Calculated properties

With rVV10, we obtain for Zr2SSe2Te [P3m1] (on the lattice of Ge2SSe2Te) a calculated electronic band gap of 0.00 eV.
Calculations on Pt5Au [Cmmm] with HISS+SOC yield a density of states within about 0.2 eV of the Fermi energy of 0.721 states/eV per atom.
Calculations on Cd4Mg3Se2Te5 [R3m] with PET-MAD-S 1.6+D3(BJ) (machine-learned potential) yield a polycrystalline shear modulus in the Voigt-Reuss-Hill approximation of 13.82 GPa, a VRH Young's modulus of 37.31 GPa, a second-order elastic constant C11 of 63.25 GPa, a second-order elastic constant C12 of 31.54 GPa, a second-order elastic constant C13 of 28.29 GPa and a second-order elastic constant C33 of 69.42 GPa.
Calculations on Sr2CuInO3Se [P4/nmm] (on the lattice of Sr2CuInO3S) with evGW0@r2SCAN yield a calculated E_g (direct) of 1.872 eV. Experimentally, unstrained Sr2CuInO3Se (P4/nmm) has a band gap of 1.88 eV (powder, diffuse reflectance).
With PET-OMat-S (machine-learned potential), we obtain for Hf4AgSnN2 [P-6m2] a mean atomic volume of 16.5 A^3/atom.
With MS-PBEl, we obtain for NbTiGe [I4/mmm] (on the lattice of HfTiGe) a calculated electronic band gap of 0.00 eV.
With PET-OMat-S (machine-learned potential), we obtain for ErCu4Zn [F-43m] (remark: without LO-TO splitting) an ω_max(Γ) of 297 1/cm.
With MACE-MPA-0 (machine-learned potential), we obtain for Ti2VRh9 [P-3m1] a bulk elastic modulus of 236 GPa.
Calculations on Hg3AsClI2 [Pm] with DFT-LDA yield a ΔE_f of -0.52 eV per atom.
With SevenNet-0 (machine-learned potential), we obtain for Ga6P3NSb2 [Cm] a ΔE_f of -0.17 eV per atom.
Calculations on ScAl3N4 [Amm2] with DFT (r2SCAN) yield a lowest ω_opt(Γ) (< 0 if imaginary) of 180.1 1/cm, a κ_l,avg (300 K) of 86.21 W m⁻¹ K⁻¹ and an orientation-averaged phonon thermal conductivity at 300 K for isotopically pure material of 86.28 W m⁻¹ K⁻¹.
Calculations on Ta2Al5Co [Cmmm] with DFT (r2SCAN) (remark: not the ground state) yield a magnetization M of 0.35 Bohr magnetons per atom.
Calculations on Ag5Pd [R32] with DFT (PBEsol) yield a lowest ω_opt(Γ) (< 0 if imaginary) of 74.60 1/cm.
With AM05+U, we obtain for Zn3Cd3Se2Te4 [P3m1] a mean atomic volume of 29.2 A^3/atom.
Calculations on LiIn2SbTe2 [I-4m2] (+0.75% biaxial strain in the (110) plane) with PBEsol+D3(BJ) yield a strain energy per atom of 0.278 meV atom⁻¹ and an average of the two in-plane principal stresses (tension taken as positive) of 0.279 GPa.
Calculations on Pt2AsTe [P-6m2] with hybrid DFT (HSE06) yield a calculated electronic band gap of 0.00 eV.